DFT results

We ran PET-OMat-S (machine-learned potential) on orthorhombic BaSi2 and found that its mean atomic volume is 29.7 Å³ per atom. When BaSi2 (Pnma) is measured, the volume is 29.03 Å³/atom (diffraction).
We ran optB86b-vdW on CuAl5 in P-1 and found that its mean atomic volume is 15.5 Å³ per atom.
When TaInSe4 in P2/c is calculated with PET-OMat-S (machine-learned potential), the mean atomic volume is 25.6 Å³ per atom.
When CTiV in P-3m1 (4/4 superlattice) is calculated with GFN1-xTB (tight binding), the mean atomic volume is 11.6 Å³ per atom.
We ran r2SCAN on Zn6S2Te3Se in P1 and found that its mean atomic volume is 24.3 Å³ per atom.
When IrMo3Nb4 in Pmmm is calculated with MACE-MPA-0 (machine-learned potential), the mean atomic volume is 16.7 Å³ per atom.
When Mo4C in I41/amd is calculated with PET-OMat-S (machine-learned potential), the mean atomic volume is 13.9 Å³ per atom.
When CuTa2Hf in P4/mmm is calculated with BEEF-vdW, the mean atomic volume is 17.8 Å³ per atom.
We ran r²SCAN+SOC on PdTa2 in I4/mmm and found that its mean atomic volume is 16.8 Å³ per atom.
We ran LDA on 1T-HfS2 in P-3m1 (under biaxial strain of +0.5% in the (0001) plane) and found that its mean atomic volume is 20.7 Å³ per atom.
We ran PET-OMAD-S (machine-learned potential) on LiIn2AsTe2 in I-4m2 and found that its mean atomic volume is 30.8 Å³ per atom.
When Tl2CaI4 in C2/m (at a pressure of 2 GPa) is calculated with OFR2, the mean atomic volume is 35.3 Å³ per atom.
We ran optB88-vdW on MnF3 in Pm-3m and found that its mean atomic volume is 14.1 Å³ per atom. When MnF3 (C2/c) is measured, the volume is 12.55 Å³/atom (diffraction).
When TiHf2Te3H6 in Cm is calculated with TM, the mean atomic volume is 12.9 Å³ per atom.
We ran PET-OMAD-S (machine-learned potential) on Sn2Zn4Cd3Mg3 in I4/mmm and found that its mean atomic volume is 19.4 Å³ per atom.
When ZrTi5 in Cmmm is calculated with r2SCAN, the mean atomic volume is 18.2 Å³ per atom.